K3Ta2AsS11 (Cc), on the r2SCAN structure by r²SCANh => calculated minimum direct band gap 2.81 eV [measured: optical gap 2.21 eV (powder, electronic absorption spectroscopy)]
InF3 (R-3c), on the r2SCAN structure by QSGW => calculated minimum direct band gap 10.75 eV [measured: band gap 8.2 eV]
antifluorite K2O (Fm-3m) by r²SCAN0 => calculated minimum direct band gap 4.66 eV
KBiSe2 (R-3m), on the r2SCAN+rVV10 structure by G₀W₀@r²SCAN, plus r²SCAN's shift by spin-orbit coupling => calculated minimum direct band gap 1.74 eV [measured: KBiSe2 (alloy, Fm-3m): band gap 0.84 eV (diffuse reflectance)]
sulvanite Cu3NbSe4, r²SCAN-relaxed geometry by CAM-B3LYP => calculated minimum direct band gap 5.40 eV [measured: smallest direct gap 2.45 eV (powder, optical absorption)]
Na2CdSnS4 (C2) by r²SCAN+D4 => calculated minimum direct band gap 2.46 eV
MnV2O4 (Fd-3m) by r²SCAN0 => calculated minimum direct band gap 4.04 eV
Ca3Ga3TaSi2O14 (P321) by B3LYP => calculated minimum direct band gap 6.16 eV
Cu2MgSiS4 (Pmn21) by PBE0 => calculated minimum direct band gap 3.76 eV [measured: band gap 3.2 eV (powder, UV/Vis/NIR diffuse reflectance)]
β-RuP4 (P-1) by HSE06 hybrid DFT => calculated minimum direct band gap 2.17 eV [measured: band gap 0.64 eV (h, triclinic, powder, 400 to 550 K, thermal gap, twice the resistivity activation energy, resistivity vs temperature)]
Ag2MoI4O14 (C2/c) by r²SCAN0 => calculated minimum direct band gap 4.64 eV
FeGe(OH)6 (P1) by rVV10 => calculated minimum direct band gap 0.44 eV
In2BP3O12 (P63/m), on the r2SCAN structure by G₀W₀@r²SCAN => calculated minimum direct band gap 7.51 eV
laurite (RuS2), r²SCAN-relaxed geometry by DD-r²SCANH with spin-orbit coupling => calculated minimum direct band gap 1.60 eV [measured: smallest direct gap 1.85 eV]
c-Zr3N4 (I-43d) by HSE06 hybrid DFT => calculated minimum direct band gap 1.55 eV [measured: band gap 1.6 eV (cubic Th3P4 type, direct; spectroscopy combined with theory, soft X-ray spectroscopy)]
CaC2-type SrC2 by revPBE+D3 => calculated minimum direct band gap 2.50 eV
Tl2CdSnSe4 (I-42m) by r²SCANh => calculated minimum direct band gap 1.47 eV [measured: band gap 1.39 eV (optical)]
MnSiO3 clinopyroxene by HSE06+D3 (remark: D3 may have made this false) => calculated minimum direct band gap 4.31 eV
Bi6Cu3S10I (Pnma), r²SCAN-relaxed geometry by LAK => calculated minimum direct band gap 0.93 eV
La3LuSe6 (Pnnm) by BLYP => calculated minimum direct band gap 0.77 eV [measured: band gap 1.26 eV (powder, diffuse reflectance)]
rock-salt SnTe, r²SCAN-relaxed geometry by G₀W₀@r²SCAN => calculated minimum direct band gap 0.28 eV [measured: band gap 0.18 eV (rock salt)]
AgCd2GaS4 (Pmn21) by HSE06 hybrid DFT => calculated minimum direct band gap 2.23 eV [measured: band gap 2.28 eV (single crystal, 297 K, optical absorption edge)]
ThOSe (P4/nmm) by optB86b-vdW => calculated minimum direct band gap 0.77 eV [measured: band gap 1.65 eV (single crystal, single-crystal optical absorption)]
K2Hg(CN)4 (Fd-3m) by r²SCANh => calculated minimum direct band gap 7.31 eV